First-principles data

Calculations on double perovskite Ba2ScNbO6 (at 16 GPa) with r2SCAN meta-GGA (remark: without LO-TO splitting) yield a highest phonon wavenumber at q = 0 (without LO–TO splitting) of 891 cm^-1.
Calculations on NiAu4Cd (P4/mmm) with r2SCAN meta-GGA yield a mass density of 15.91 g/cc, an average nearest-neighbor distance ⟨d_NN⟩ of 2.765 Å, a length of lattice vector a of 3.032 Å, a unit-cell edge length c of 10.88 Å and an average nearest-neighbor distance at the 12-coordinate Cd site of 2.953 Å.
Calculations on BaNi2Pb2O7 (I4/mmm) with DFT (PBEsol) (remark: not the ground state) yield a compression modulus of 119 GPa.
Calculations on BaCaNi (P2_1/m) (under uniaxial strain of +2% in the [100] direction) with DFT (PBEsol) yield a frequency of the lowest Γ-point optical mode (negative values denote imaginary frequencies) of 49.95 cm^-1.
Calculations on BaSrAsSbO6 (Cm) with r2SCAN meta-GGA yield a static ε_r of 39.
With r2SCAN meta-GGA, we obtain for calcium oxide (P6_3mc) a calculated bandgap of 3.8 eV. In the lab, CaO (Fm-3m) shows a band gap of 6.9 eV (direct, optical).
Calculations on Ba2InO3F (P4/nmm) ((001) plane strained biaxially by +1%) with WC yield an energy relative to the unstrained structure of 1.708 meV atom⁻¹ and an average in-plane normal stress (+ tensile, − compressive) of 1.560 GPa.
With r2SCAN meta-GGA, we obtain for IrAg7 (Fm-3m) a frequency of the lowest Γ-point optical mode (negative values denote imaginary frequencies) of 75.79 cm^-1.
Calculations on In3AlP3Sb (R3m) with r2SCAN meta-GGA yield a frequency of the lowest Γ-point optical mode (negative values denote imaginary frequencies) of 35.19 cm^-1.
Calculations on Sn2TiS2Se4 (P-3m1) (+1.5% biaxial strain in the (0001) plane) with rVV10 yield an energy relative to the unstrained structure of 3.997 meV atom⁻¹ and an average in-plane normal stress (+ tensile, − compressive) of 1.688 GPa.
Calculations on rock-salt barium oxide (Fm-3m) with HSE06+BSE yield a refractive index at 589 nm including excitonic effects of 2.159. Measurements on BaO (Fm-3m) find a refractive index of 1.98 (rock-salt, at 589 nm).
Calculations on PbGe2 (Cm) with r2SCAN meta-GGA yield a length of lattice vector a of 7.512 Å, a unit-cell edge length b of 12.98 Å, a unit-cell edge length c of 4.288 Å, a mass density of 6.816 g/cc, an average nearest-neighbor distance ⟨d_NN⟩ of 2.562 Å and an average distance from Pb to its 4 nearest neighbors of 2.729 Å.
With r2SCAN meta-GGA, we obtain for HfTi2CuAu2Al3 (Amm2) a ΔE_f of -0.5 eV/atom.
Calculations on YZnAsO (P4/nmm) with PET-MAD-S 1.6 (machine-learned potential) yield a volume of 17 Å³/atom.
Calculations on Ta2Co (I4/mcm) (-2% biaxial strain in the (110) plane) with r²SCAN+SOC yield an energy relative to the unstrained structure of 12.81 meV atom⁻¹ and an average in-plane normal stress (+ tensile, − compressive) of -6.933 GPa.
With DFT (PBEsol), we obtain for fluorite cadmium fluoride a volume of 13 Å³/atom. When it is measured, the volume is 13.03 Å³/atom (diffraction).